{"compound": "Ga2TeSe", "space_group": "R3m, #160", "system": "biaxially strained by -0.5% in the (0001) plane", "method": "PBE+D3(BJ)", "a [Å]": 3.919, "lattice parameter c [Å]": 24.39, "mass per unit volume [g/cm³]": 5.313, "nearest-neighbor distance averaged over all atoms [Å]": 2.514, "minimum first-shell distance around Se [Å]": 2.527, "longest Se–neighbour distance in the first coordination sphere [Å]": 2.527}
{"compound": "CuCoPtNi", "space_group": "Pmmm, #47", "system": "biaxially strained by +0.75% in the (100) plane", "method": "LDA", "a [Å]": 3.529, "cell length b [Å]": 3.619, "lattice parameter c [Å]": 3.642, "mass per unit volume [g/cm³]": 13.43, "nearest-neighbor distance averaged over all atoms [Å]": 2.527, "minimum first-shell distance around Ni [Å]": 2.527}
{"compound": "Ta4Fe3Ni9", "space_group": "P-6m2, #187", "method": "PBE", "a [Å]": 5.191, "lattice parameter c [Å]": 8.420}
{"compound": "CrVSe4", "space_group": "Imma, #74", "system": "at 1 gigapascals", "method": "PBE", "a [Å]": 6.833, "cell length b [Å]": 7.274, "lattice parameter c [Å]": 9.914, "mass per unit volume [g/cm³]": 5.645, "nearest-neighbor distance averaged over all atoms [Å]": 2.493, "minimum first-shell distance around Se [Å]": 2.489}
{"compound": "Zr2InC MAX phase", "system": "biaxially strained by -1.5% in the (0001) plane", "experiment": "unstrained Zr2InC (MAX phase, P63/mmc): a = 3.34, c = 14.91 Å; unstrained Zr2InC (P63/mmc): density = 7.1 g/cm³ (theoretical density from lattice parameters)", "method": "r2SCAN", "a [Å]": 3.313, "lattice parameter c [Å]": 15.16, "mass per unit volume [g/cm³]": 7.128, "nearest-neighbor distance averaged over all atoms [Å]": 2.509, "minimum first-shell distance around Zr [Å]": 2.285, "longest Zr–neighbour distance in the first coordination sphere [Å]": 2.285}
{"compound": "Ga5As2Sb3", "space_group": "R3m, #160", "system": "[0001] axis strained uniaxially by -3%", "method": "PBE", "a [Å]": 4.299, "lattice parameter c [Å]": 50.63, "mass per unit volume [g/cm³]": 5.310, "nearest-neighbor distance averaged over all atoms [Å]": 2.558, "minimum first-shell distance around As [Å]": 2.453, "longest As–neighbour distance in the first coordination sphere [Å]": 2.575}
{"compound": "SrCu2As2", "space_group": "P-3m1, #164", "system": "biaxially strained by +2.4% in the (0001) plane", "method": "r2SCAN", "a [Å]": 4.151, "lattice parameter c [Å]": 7.006, "mass per unit volume [g/cm³]": 5.790, "nearest-neighbor distance averaged over all atoms [Å]": 2.555, "minimum first-shell distance around Cu [Å]": 2.408, "longest Cu–neighbour distance in the first coordination sphere [Å]": 2.455}
{"compound": "Co3NiSi8", "space_group": "Cmmm", "method": "PBE", "a [Å]": 7.584, "cell length b [Å]": 10.75, "lattice parameter c [Å]": 3.796, "mass per unit volume [g/cm³]": 4.939, "nearest-neighbor distance averaged over all atoms [Å]": 2.313, "minimum first-shell distance around Si [Å]": 2.307}
{"compound": "WVSe2Te2", "system": "2D slab, +3% uniaxial strain along the shortest lattice vector", "method": "PBEsol", "a [Å]": 3.334, "cell length b [Å]": 6.062, "nearest-neighbor distance averaged over all atoms [Å]": 2.570, "out-of-plane distance between the outermost atoms [Å]": 3.865, "minimum first-shell distance around W [Å]": 2.497, "in-plane transverse strain [%]": -0.567}
{"compound": "MoReS4", "space_group": "Pm, #6", "system": "biaxially strained by +2% in the (001) plane", "method": "PBE+D3(BJ)", "a [Å]": 5.570, "cell length b [Å]": 3.177, "lattice parameter c [Å]": 6.193, "mass per unit volume [g/cm³]": 6.516, "nearest-neighbor distance averaged over all atoms [Å]": 2.389, "minimum first-shell distance around Mo [Å]": 2.400}
{"compound": "Y3VO6", "space_group": "Cmc21", "method": "PBE+U", "a [Å]": 8.903, "cell length b [Å]": 11.16, "lattice parameter c [Å]": 5.511}
{"compound": "LaLuO3", "space_group": "P3m1, #156", "system": "biaxially strained by +0.75% in the (0001) plane", "method": "PBEsol", "a [Å]": 3.757, "lattice parameter c [Å]": 5.805, "mass per unit volume [g/cm³]": 8.469, "nearest-neighbor distance averaged over all atoms [Å]": 2.257, "minimum first-shell distance around Lu [Å]": 2.108, "longest Lu–neighbour distance in the first coordination sphere [Å]": 2.197}
{"compound": "Pb4SSe2Te", "space_group": "Pmm2", "system": "-1.5% biaxial strain in the (001) plane", "method": "rev-vdW-DF2", "a [Å]": 4.330, "cell length b [Å]": 12.48, "lattice parameter c [Å]": 4.360, "mass per unit volume [g/cm³]": 8.078, "nearest-neighbor distance averaged over all atoms [Å]": 2.988, "minimum first-shell distance around Pb [Å]": 2.893}
{"compound": "Sr3ZrHf2O9", "space_group": "P4/mmm, #123", "method": "PBEsol", "a [Å]": 4.114, "lattice parameter c [Å]": 12.34, "mass per unit volume [g/cm³]": 6.798, "nearest-neighbor distance averaged over all atoms [Å]": 2.225, "minimum first-shell distance around O [Å]": 2.051, "longest O–neighbour distance in the first coordination sphere [Å]": 2.068}
{"compound": "GaBNAs", "space_group": "P-6m2, #187", "method": "PBE+D3(BJ)", "a [Å]": 3.294, "lattice parameter c [Å]": 6.780, "mass per unit volume [g/cm³]": 4.416, "nearest-neighbor distance averaged over all atoms [Å]": 1.902, "minimum first-shell distance around B [Å]": 1.902, "longest B–neighbour distance in the first coordination sphere [Å]": 1.902}
{"compound": "SnGeF8", "space_group": "C2/m, #12", "method": "PBE+D3(BJ)", "remark": "doubtful", "a [Å]": 9.091}
{"compound": "YAlO3", "space_group": "R-3c", "system": "at 2.5 GPa", "experiment": "YAlO3 (orthorhombic perovskite, Pnma) at ambient pressure: density = 5.35 g/cm³", "method": "PBEsol", "a [Å]": 5.237, "lattice parameter c [Å]": 12.54, "mass per unit volume [g/cm³]": 5.483, "nearest-neighbor distance averaged over all atoms [Å]": 1.948}
{"compound": "Ta2NbMoC4", "space_group": "Cm", "system": "+1.6% biaxial strain in the (001) plane", "method": "PBE", "a [Å]": 10.56, "cell length b [Å]": 3.193, "lattice parameter c [Å]": 5.440, "mass per unit volume [g/cm³]": 11.01, "nearest-neighbor distance averaged over all atoms [Å]": 2.203, "minimum first-shell distance around C [Å]": 2.185}
{"compound": "PtNi3Ge2Si2", "space_group": "Pm, #6", "system": "at 3 gigapascals", "method": "PBE", "a [Å]": 5.358, "cell length b [Å]": 3.476, "lattice parameter c [Å]": 5.815, "mass per unit volume [g/cm³]": 8.780, "nearest-neighbor distance averaged over all atoms [Å]": 2.342, "minimum first-shell distance around Pt [Å]": 2.365}
{"compound": "Na2SeO", "space_group": "P-6m2", "system": "at 10 GPa", "method": "PBE", "a [Å]": 4.030, "lattice parameter c [Å]": 8.955, "mass per unit volume [g/cm³]": 3.717, "nearest-neighbor distance averaged over all atoms [Å]": 2.270, "minimum first-shell distance around Se [Å]": 2.447, "longest Se–neighbour distance in the first coordination sphere [Å]": 2.735}
{"compound": "rock-salt LaAs", "space_group": "Fm-3m, #225", "experiment": "a = 6.13 Å (NaCl type (B1))", "method": "PBE", "a [Å]": 6.195, "mass per unit volume [g/cm³]": 5.973, "nearest-neighbor distance averaged over all atoms [Å]": 3.098, "shortest La nearest-neighbor distance [Å]": 3.098}
{"compound": "LiMg7", "space_group": "P-6m2, #187", "system": "biaxially strained by -0.5% in the (0001) plane", "method": "PBEsol", "a [Å]": 6.310, "lattice parameter c [Å]": 5.071, "mass per unit volume [g/cm³]": 1.682, "nearest-neighbor distance averaged over all atoms [Å]": 3.116, "minimum first-shell distance around Li [Å]": 3.109, "longest Li–neighbour distance in the first coordination sphere [Å]": 3.155}
{"compound": "Na4B2O5", "space_group": "C2/c", "system": "-1% biaxial strain in the (100) plane", "experiment": "Na4B2O5 (C2/c): a = 10.618, b = 8.015, c = 6.287 Å (on the paper's own axes)", "method": "PBE", "a [Å]": 10.76, "cell length b [Å]": 7.988, "lattice parameter c [Å]": 6.346, "mass per unit volume [g/cm³]": 2.506, "nearest-neighbor distance averaged over all atoms [Å]": 1.733, "minimum first-shell distance around O [Å]": 1.370}
{"compound": "Pb11Bi", "space_group": "Pmm2, #25", "method": "PBEsol", "remark": "doubtful: the k-mesh, or the interpolation on it, may be too coarse", "a [Å]": 3.478, "cell length b [Å]": 17.10, "lattice parameter c [Å]": 6.013, "nearest-neighbor distance averaged over all atoms [Å]": 3.460, "minimum first-shell distance around Bi [Å]": 3.464, "longest Bi–neighbour distance in the first coordination sphere [Å]": 3.585}